## HfFeSn (P63mc)
r²SCAN results
volume: 18.7 Å³/atom

## Ca3SiO (Pnma)
r²SCAN+rVV10 results
volume: 20.6 Å³/atom
measured: volume 20.98 Å³/atom (diffraction)

## ordered In0.5Al0.5As (Pna2_1)
r²SCAN+rVV10 results
volume: 25.2 Å³/atom

## HfPt5Al (P4/mmm)
r²SCAN results
volume: 16.1 Å³/atom